At the DFT (r2SCAN) level, the (110) surface of SnPbS2 (space group P4/mmm) (14.6 Å film) (remark: doubtful: it includes the strain energy of another functional's geometry) shows an E_surf of 0.23 J/m2.
At the DFT (PBE) level, Y2ScAlO6 (space group R-3, no. 148) shows a low-frequency dielectric constant of 25.9.
According to DFT (LDA), the (010) face of InGaAl2N4 (space group Cm, no. 8) (d_slab = 4.8 Å) (remark: doubtful: it includes the strain energy of another functional's geometry) has an E_surf of 2.08 J/m2.
At the LAK level, the (110) face of RbNaF2 (space group P4/mmm, no. 123) (d_slab = 13.2 Å) shows an EA of 0.73 eV.
According to DFT (PBE), the (100) face of pyrite PdSe2 (d_slab = 6.2 Å) has a DOS near EF (about ±0.2 eV) of 0.285 states/eV per atom.
According to DFT (PBE), the (100) face of TaMoGe2Si2 (space group C2/m, no. 12) (d_slab = 4.1 Å) has a DOS near EF (about ±0.2 eV) of 0.789 states/eV per atom.
According to DFT (LDA), the (0001) face of corundum-type Ti2O3 (space group R-3c, no. 167) (d_slab = 9.3 Å) has a work function of 2.77 eV. In the lab, Ti2O3 (R-3c) shows a work function of 3.9 eV (single crystal, (10-12) face, UHV cleaved).
At the DFT (PBEsol) level, YSc3AlInAs6 (space group Pmm2, no. 25) shows an a-axis length of 3.894 Å, a length of lattice vector b of 5.537 Å and a lattice constant c of 11.67 Å.
According to DFT (PBEsol), the (110) face of Zn2SO (space group P4/mmm, no. 123) (d_slab = 4.7 Å) has an IP of 5.81 eV.
According to rev-vdW-DF2, a sheet of α-GeSe (space group Pnma) (2 layers) has a calculated bandgap energy of 0.98 eV. As measured, GeSe (Pnma) has a band gap of 1.26 eV (nanostructure, 4 layers, diffuse reflectance).
According to DFT (PBE), the (110) face of GeSiO4 (space group C2221, no. 20) (d_slab = 10.2 Å) has an average nearest-neighbor distance of 1.678 Å, an extent of the slab's atomic coordinates along the surface normal of 6.933 Å and a separation of the closest pair of atoms of 1.641 Å.
At the PET-OMat-S+D3(BJ) (machine-learned potential) level, the (110) face of YSc3InN5 (space group I4mm, no. 107) (d_slab = 4.6 Å) shows an E_surf of 1.33 J/m2.
At the DFT (r2SCAN) level, Cd4Se3S (space group P-43m, no. 215) shows a mixing energy relative to CdSe and CdS in the F-43m structure of 4.025 meV per atom.
At the DFT (r2SCAN) level, a sheet of TaPtS4 shows a work function of 5.19 eV.
At the DFT (PBE) level, a neutral O interstitial in Al4SiO8 (space group C2/m) (26-atom cell) shows a largest atomic shift in the host crystal of 0.794 Å.
According to PBEsol+U+D3, the (100) face of LaCuOS (space group P4/nmm, no. 129) (d_slab = 8.0 Å) has an EA of 2.29 eV.
At the revPBE level, LiNbO3 (space group C2/m, no. 12) shows a calculated bandgap energy of 3.66 eV. In the lab, LiNbO3 (trigonal, R3c) shows a band gap of 4.0 eV.
At the MS2 level, LaAl4 (space group I4/mmm, no. 139) shows a DOS near EF (about ±0.2 eV) of 0.477 states/eV per atom.
According to LAK, the (010) face of scotlandite (PbSO3) (d_slab = 8.1 Å) (remark: doubtful: it includes the strain energy of another functional's geometry) has an E_surf of 0.57 J/m2.
According to DFT (r2SCAN), neutral Mo_W in WMoN (space group I-4m2, no. 119) (30-atom supercell) has a DOS near EF (about ±0.4 eV) of 0.585 states/eV per atom.
According to AM05, neutral V_Cu in C15b Laves phase MgCu4Sn (relative to the pure elements, supercell of 24 atoms) (remark: doubtful: it includes the strain energy of another functional's geometry) has a defect formation enthalpy ΔHf of 1.52 eV.
According to DFT (r2SCAN), WHfS4 (space group Imma, no. 74) has a DOS near EF (about ±0.4 eV) of 0.454 states/eV per atom.
At the DFT (PBE) level, Cd6Zn3HgSe2Te8 (space group C2, no. 5) (remark: doubtful: it relaxed to a cell whose proportions differ from the given one's by over 8%) shows a formation energy per atom of -0.45 eV/atom.
At the DFT (PBEsol) level, Zr_Nb (site 3 of 4) in Nb4AsP3 (space group Pmm2, no. 25) (25% Zr doping, -2% biaxial strain in the (001) plane ({001} in the parent tetragonal cell)) shows a DOS near EF (about ±0.4 eV) of 0.520 states/eV per atom.